[QSGW] CsLi2P [R-3m]: theoretical minimum direct band gap = 2.143 eV
[HSE06+D3] HfSe2 [No. 166], at 2 GPa: theoretical minimum direct band gap = 2.137 eV [expt.: HfSe2 (1T, P-3m1) at ambient pressure: smallest direct gap 2.02 eV (reflectivity)]
[evGW0@r2SCAN] Ti2Si3C5 [No. 156]: theoretical minimum direct band gap = 1.426 eV
[HSEsol] Ga2BN2P [No. 44], +2% uniaxial strain along [001], other dimensions held: theoretical minimum direct band gap = 2.184 eV
[HSE] MoSeTe [No. 160], -3% biaxial strain in the (0001) plane: theoretical minimum direct band gap = 1.870 eV
[HSE] CaBe2As2 [No. 164]: theoretical minimum direct band gap = 2.165 eV
[HSE] Cs2GaScO4 [No. 10]: theoretical minimum direct band gap = 3.696 eV, hole effective mass (harmonic mean over directions) = 0.932 m₀, modulus of rigidity (Hill average) = 45.60 GPa, isotropic Young's modulus in the Voigt–Reuss–Hill (VRH) scheme = 119.5 GPa, Poisson's ratio (Hill) = 0.311, longitudinal acoustic velocity (polycrystalline average) = 5.251 km s⁻¹
[rVV10] ZrSn2S4Se2 [Cm], +1.5% biaxial strain in the (010) plane, other dimensions held: theoretical minimum direct band gap = 0.435 eV
[v2-sregTM] Mg2SnO4 [No. 164]: theoretical minimum direct band gap = 2.333 eV
[HSE] ordered In0.2Ga0.8Sb [No. 119]: theoretical minimum direct band gap = 0.568 eV
[HSE] Sn6SiO8 [No. 216], at 5 GPa: theoretical minimum direct band gap = 2.061 eV
[DFT-LDA] ordered In0.5Al0.5N [No. 166]: theoretical minimum direct band gap = 2.338 eV [expt.: In0.5Al0.5N (alloy, wurtzite, P63mc): optical gap 2.56 eV (film, sputtered on sapphire, degenerate n-type 10^20-10^21 cm-3, Burstein-Moss shifted)]
[HSE] In5AlP6 [No. 115]: theoretical minimum direct band gap = 1.718 eV
[r²SCAN] chalcopyrite CuInS2 [No. 122]: theoretical minimum direct band gap = 0.386 eV [expt.: band gap 1.55 eV (chalcopyrite, direct)]
[HSE] CaCd2Sb2 [No. 164]: theoretical minimum direct band gap = 0.824 eV
[DD-RSH-CAM] LaSnSbS6 [No. 149]: theoretical minimum direct band gap = 2.083 eV